Calculated properties

Q: What does r²SCAN give for rhombohedral Cs₂TiI₆O₁₈ (space group R3̄)?
A: The square root of the per-axis mean-square displacement (MSD) of Cs at 0 K is 0.045 Å, the square root of the per-axis mean-square displacement (MSD) of Ti at 0 K is 0.043 Å, the square root of the per-axis mean-square displacement (MSD) of I at 0 K is 0.038 Å and the square root of the per-axis mean-square displacement (MSD) of O at 0 K is 0.069 Å.

Q: What does r²SCAN give for orthorhombic Na₂Ca₂C₃O₉ (space group Amm2)?
A: The square root of the per-axis mean-square displacement (MSD) of Na at 298 K is 0.114 Å, the square root of the per-axis mean-square displacement (MSD) of Ca at 298 K is 0.086 Å, the square root of the per-axis mean-square displacement (MSD) of C at 298 K is 0.089 Å and the square root of the per-axis mean-square displacement (MSD) of O at 298 K is 0.111 Å.

Q: What does r2SCAN+rVV10 give for α-Mg3Bi2 (space group P-3m1)?
A: The largest phonon frequency in the Brillouin zone is 282 cm⁻¹, the highest zone-center longitudinal optical phonon frequency is 243 cm⁻¹, the ⟨ωph⟩ is 135 cm⁻¹, the Debye temperature from the first moment of the phonon density of states is 260 K, the width of the widest forbidden frequency range between phonon bands is 14 cm⁻¹ and the energy of zero-point lattice vibrations is 25.2 meV/atom.
Measurements on it find a Debye temperature of 175 K (single crystal, calorimetric, T^3 term of low-temperature heat capacity).

Task: estimate the r²SCAN result for double perovskite RuDySr₂O₆.
Answer: largest phonon frequency in the Brillouin zone 763 cm⁻¹, ⟨ωph⟩ 303 cm⁻¹, Debye temperature from the first moment of the phonon density of states 581 K, width of the widest forbidden frequency range between phonon bands 107 cm⁻¹, energy of zero-point lattice vibrations 56.3 meV/atom and gravimetric heat capacity at constant volume (298 K) 0.380 J/(g K)

Q: What does r2SCAN+rVV10 give for triclinic AlInZnTe₂Se₂ (space group P1) (calculated at 300 K)?
A: The single-grain lattice thermal conductivity κl (a axis, 100 nm grain) is 2.7 W/mK, the lattice contribution to the thermal conductivity along b within one grain of size 100 nm is 3.0 W/mK and the intragranular κ_lat along the c axis (grain size 100 nm) is 2.8 W/mK.

Q: What does r2SCAN with spin–orbit coupling give for p-type carriers in chalcopyrite GaSb₀.₅As₀.₅ (remark: The undoped crystal's own electrons and holes change the coefficient by 10 μV/K or more up to 10¹⁸ per cm³ at 900 K, and the second set's often at heavier doping and lower temperature too. Those values hang on the gap, and on giving electrons and holes the same relaxation time. r2SCAN usually makes a gap too narrow. HSE06 gives these bands a gap of 0.97 eV)?
A: The highest power factor normalised by the relaxation time at 300 K with a Seebeck coefficient of magnitude no less than 100 microvolts per K is 4.8 ×10¹⁰ W/(m K² s), the highest power factor normalised by the relaxation time at 600 K with a Seebeck coefficient of magnitude no less than 100 microvolts per K is 18 ×10¹⁰ W/(m K² s) and the highest power factor normalised by the relaxation time at 900 K with a Seebeck coefficient of magnitude no less than 100 microvolts per K is 42 ×10¹⁰ W/(m K² s).

Task: estimate the r2SCAN+rVV10 result for Pt2IrO6 (space group C2/m) (at 300 K).
Answer: median speed of heat-carrying phonons along the highest-κ direction 3.7 km/s and median τph (heat carriers, highest-κ direction) 38 ps

Task: estimate the r2SCAN+rVV10 result for Rb2Nb3Cl9 (space group C2/m) (at 300 K).
Answer: median heat-carrier MFP 9.2 nm, median vg (heat carriers) 1.3 km/s and τ_median of heat-conducting phonons 5.9 ps

Q: What does r2SCAN+rVV10 give for tetragonal ZrK₄Te₄ (space group P4₂/nmc)?
A: The r.m.s. amplitude of thermal vibration of K along the c-axis at T = 298 K is 0.214 Å, the √⟨u_⊥c²⟩ of K at 298 K is 0.186 Å, the r.m.s. amplitude of thermal vibration of Zr along the c-axis at T = 298 K is 0.146 Å, the √⟨u_⊥c²⟩ of Zr at 298 K is 0.139 Å, the r.m.s. amplitude of thermal vibration of Te along the c-axis at T = 298 K is 0.201 Å and the √⟨u_⊥c²⟩ of Te at 298 K is 0.171 Å.

Task: estimate the r2SCAN with spin–orbit coupling result for conduction electrons in monoclinic ScCuSrSe₃ (space group P2₁/m) (remark: The undoped crystal's own electrons and holes change the coefficient by 10 μV/K or more up to 10¹⁸ per cm³ at 600 K and up to 10¹⁹ at 900 K, and the second set's often at heavier doping and lower temperature too. Those values hang on the gap, and on giving electrons and holes the same relaxation time. r2SCAN usually makes a gap too narrow. HSE06 gives these bands a gap of 1.27 eV).
Answer: S (900 K, doping 1e+18 cm⁻³) -168 μV/K, S (900 K, doping 1e+19 cm⁻³) -336 μV/K, S (900 K, doping 1e+20 cm⁻³) -211 μV/K and S (900 K, doping 1e+21 cm⁻³) -56 μV/K

Q: What does r2SCAN with spin–orbit coupling give for p-type carriers in spinel ZnY₂Se₄ (remark: The undoped crystal's own electrons and holes change the coefficient by 10 μV/K or more up to 10¹⁸ per cm³ at 600 K and up to 10¹⁹ at 900 K, and the second set's often at heavier doping and lower temperature too. Those values, of which some even have their sign reversed, hang on the gap, and on giving electrons and holes the same relaxation time. r2SCAN usually makes a gap too narrow. HSE06 gives these bands a gap of 0.91 eV)?
A: The maximum power factor per unit relaxation time (PF/τ) at 300 K is 6.1 ×10¹⁰ W/(m K² s), the maximum power factor per unit relaxation time (PF/τ) at 600 K is 16 ×10¹⁰ W/(m K² s) and the maximum power factor per unit relaxation time (PF/τ) at 900 K is 28 ×10¹⁰ W/(m K² s).

Task: estimate the r2SCAN+U result for tetragonal Cr₂TeO₆ (space group P4₂/mnm) (calculated at 300 K).
Answer: single-grain lattice thermal conductivity κl (a axis, 100 nm grain) 18 W/mK, lattice contribution to the thermal conductivity along b within one grain of size 100 nm 18 W/mK and intragranular κ_lat along the c axis (grain size 100 nm) 21 W/mK